Compound; Space group; System; Method; Remark; Result; observed
VW3Ge4Si4; Imm2; -; DFT (PBE); -; formation energy per atom -0.14 eV/atom; -
Ag3Cu3Sn2; Pmm2; under biaxial strain of +1.5% in the (100) plane, other dimensions fixed; DFT-LDA; -; "electronic DOS in a window of about ±0.2 eV centered on the Fermi energy 0.272 states/eV per atom; ⟨σ_∥⟩ (tension positive) 3.387 GPa"; -
ordered Hf0.5Zr0.25Ti0.25S2; P2/m; -; DFT-LDA; -; atomic volume 19.9 A^3/atom; -
Cd6S3Se2Te; Cm; +0.5% uniaxial strain along [100]; PET-OMat-S (machine-learned potential); -; "total energy per atom referenced to zero strain 0.096 meV atom⁻¹; applied uniaxial stress (σ > 0 for tension) 0.223 GPa"; -
AuIn; P3m1; -; DFT (PBEsol); -; "electronic DOS in a window of about ±0.2 eV centered on the Fermi energy 0.377 states/eV per atom; average band velocity magnitude at E_F 8.985 10⁵ m/s"; -
B20 CoGe; P213; strained +5.4% in shear between [001] and [110]; PET-OMat-S+D3(BJ) (machine-learned potential); -; "total energy per atom referenced to zero strain 10.17 meV atom⁻¹; σ_shear 5.016 GPa"; -
PdNiGe2; Pmn21; -; DFT (PBE); -; "length of lattice vector a 3.554 Å; lattice parameter b 5.629 Å; length of lattice vector c 6.098 Å; mass density 8.450 g/cm3; average nearest-neighbor distance ⟨d_NN⟩ 2.440 Å; shortest bond length from Pd to its first coordination sphere 2.430 Å"; -
SrSnS3; P63mc; -; r2SCAN+rVV10; -; hole eff. mass (directional harmonic avg.) 0.647 m0; -
SiGeO4; I-4m2; -; DFT (PBE); -; "mass density 4.597 g/cm3; average nearest-neighbor distance ⟨d_NN⟩ 1.814 Å; length of lattice vector a 3.651 Å; length of lattice vector c 8.930 Å; average nearest-neighbor distance at the 6-coordinate Si site 1.824 Å"; -
Ti5C2N3; R-3m; +2% (0001) biaxial strain; MACE-MPA-0 (machine-learned potential); -; "total energy per atom referenced to zero strain 12.64 meV atom⁻¹; ⟨σ_∥⟩ (tension positive) 10.05 GPa"; -
ordered Si0.5Sn0.5; Pm-3m; -; GFN1-xTB (tight binding); -; atomic volume 17.2 A^3/atom; -
ZrTi5N6; C2/m; -; AM05; -; atomic volume 9.8 A^3/atom; -
AuGaSe2; P3m1; -; DFT (PBE); -; "electronic DOS in a window of about ±0.2 eV centered on the Fermi energy 0.263 states/eV per atom; average band velocity magnitude at E_F 3.585 10⁵ m/s"; -
hexagonal Na3Sb; P63/mmc; -; revPBE; without LO-TO splitting; highest Γ-point phonon frequency 198 cm-1; -
YNi2B2C; I4/mmm; +1.5% (110) biaxial strain; DFT (PBEsol); -; atomic volume 10.8 A^3/atom; -
ordered Zr0.2Ti0.8N; Immm; -; DFT (r2SCAN); -; electronic DOS in a window of about ±0.2 eV centered on the Fermi energy 0.416 states/eV per atom; -
Sr6SnPbO2; Fm-3m; -; SevenNet-0 (machine-learned potential); -; lowest zone-center optical phonon frequency (negative if imaginary) 38.21 cm-1; -
ZrSSe; -; ultrathin sheet; DFT (PBE); without LO-TO splitting; highest Γ-point phonon frequency 311 cm-1; -
ordered SnS1.5Se0.5; P3m1; at 1 GPa; PBE+D3(BJ); -; dilatation ΔV/V -3.071 %; -
Au; Fm-3m; -; DFT (PBEsol); -; Debye temperature (elastic) 146.2 K; Debye temperature 162 K (0 K, from elastic constants)
MnFe2Ni9; P-3m1; [11-20] axis strained uniaxially by +1.5%; PET-OMat-S (machine-learned potential); -; atomic volume 11.2 A^3/atom; -
ordered Mg0.5Zn0.5O; R-3m; [0001] axis strained uniaxially by -1.5%; DFT (PBEsol); -; "total energy per atom referenced to zero strain 1.828 meV atom⁻¹; applied uniaxial stress (σ > 0 for tension) -4.075 GPa"; -
TaNbSe3; P21/m; [010] axis strained uniaxially by +3%; DFT (PBE); -; "electronic DOS in a window of about ±0.2 eV centered on the Fermi energy 0.437 states/eV per atom; total energy per atom referenced to zero strain 5.654 meV atom⁻¹; applied uniaxial stress (σ > 0 for tension) 3.431 GPa"; -
zinc-blende BeSe; -; +2% strain along the [110] axis, no transverse cell relaxation; DFT (PBEsol); -; "lowest zone-center optical phonon frequency (negative if imaginary) 487.1 cm-1; average high-frequency dielectric constant 6.100; direction-averaged n(0) 2.470"; unstrained BeSe (F-43m): electronic permittivity 6.1
MoSi2-type Au2Al; -; at 4 GPa; SevenNet-0 (machine-learned potential); without LO-TO splitting; highest Γ-point phonon frequency 191 cm-1; -
HfSnO4; I41/a; at 4 GPa; MS2; -; calculated direct band gap 3.649 eV; -
WO2; P42/mnm; with the lattice vectors of GeO2; HSEsol; -; calculated energy gap 0.00 eV; -
Pb2F2ClBr; P4mm; -; hybrid DFT (HSE06); -; calculated energy gap 4.08 eV; -
K2Zn6O7; P42/mnm; -; MACE-MPA-0 (machine-learned potential); without LO-TO splitting; highest Γ-point phonon frequency 668 cm-1; -
Pt3In; Pm-3m; with the lattice vectors of Pt3Ag; DFT-LDA; doubtful; electronic DOS in a window of about ±0.2 eV centered on the Fermi energy 0.694 states/eV per atom; -
SnGeO4; Cmmm; -1% biaxial strain in the (001) plane; PBEsol+D3(BJ); -; "total energy per atom referenced to zero strain 2.153 meV atom⁻¹; ⟨σ_∥⟩ (tension positive) -3.212 GPa"; -
InYN2; R3m; -; hybrid DFT (HSE06); -; calculated energy gap 1.63 eV; -